At the r²SCAN level, NiZr3Ge3 (C2/m) shows a G-modulus of 82 GPa and a modulus of elasticity of 207 GPa. According to r²SCAN, AlNi4Y (Cmmm) has a G-modulus of 73 GPa and a modulus of elasticity of 189 GPa. At the r²SCAN level, Zr6O (P-31c) shows a G-modulus of 46 GPa and a modulus of elasticity of 123 GPa. According to r²SCAN, η2-AlCu has a G-modulus of 79 GPa and a modulus of elasticity of 196 GPa. In experiments on AlCu (C2/m), the Young's modulus is 155 GPa. At the r²SCAN+rVV10 level, Ni3SrB (Imma) shows a G-modulus of 52 GPa and a modulus of elasticity of 135 GPa. At the r²SCAN+U level, Zr2Fe2Ca3SiO12 (I41/acd) shows a G-modulus of 65 GPa and a modulus of elasticity of 166 GPa. According to r²SCAN, InLa2N (Cmcm) has a G-modulus of 32 GPa and a modulus of elasticity of 84 GPa. At the r²SCAN level, Al3ScC3 (P63/mmc) shows a G-modulus of 150 GPa and a modulus of elasticity of 352 GPa. According to r²SCAN+U, Ru2Ba3O7 (I4/mmm) has a G-modulus of 56 GPa and a modulus of elasticity of 147 GPa. At the r²SCAN level, RuCa2Si2 (Immm) shows a G-modulus of 50 GPa and a modulus of elasticity of 125 GPa. At the r²SCAN+rVV10 level, Nb3Te4Se2 (C2/m) shows a G-modulus of 27 GPa and a modulus of elasticity of 65 GPa. According to r²SCAN+rVV10, CsSbO3 (R-3) has a G-modulus of 28 GPa and a modulus of elasticity of 71 GPa. According to r²SCAN+rVV10, Ni2NbSe3 (P21/m) has a G-modulus of 22 GPa and a modulus of elasticity of 57 GPa. According to r²SCAN, Zr4Co3Ni (Im-3m) has a G-modulus of 57 GPa and a modulus of elasticity of 150 GPa. At the r²SCAN level, Au2Sr (Imma) shows a G-modulus of 20 GPa and a modulus of elasticity of 55 GPa. According to r²SCAN, awaruite (Ni3Fe) has a G-modulus of 106 GPa and a modulus of elasticity of 272 GPa.